First-principles data

* MgAl2SnO6 [R3, rhombohedral]: hybrid DFT (HSE06) (remark: doubtful) reciprocal of the direction-averaged inverse hole effective mass 1.696 m_0
* lead hafnate (PbHfO3) [Ima2, orthorhombic], +1.5% shear strain between [001] and [010]: PBE0 theoretical band gap Eg 3.88 eV; vs lab value: unstrained PbHfO3 (perovskite, Pbam): band gap = 3.4 eV (optical measurement)
* Ag2HgSiSe2Te2 [Cm, monoclinic], Cm order with 58% unlike pairs: PET-MAD-S 1.6 (machine-learned potential) heat of formation -0.22 eV/atom
* Ga2Al2NP3 [P3m1, trigonal]: B3PW91 theoretical direct band gap 1.348 eV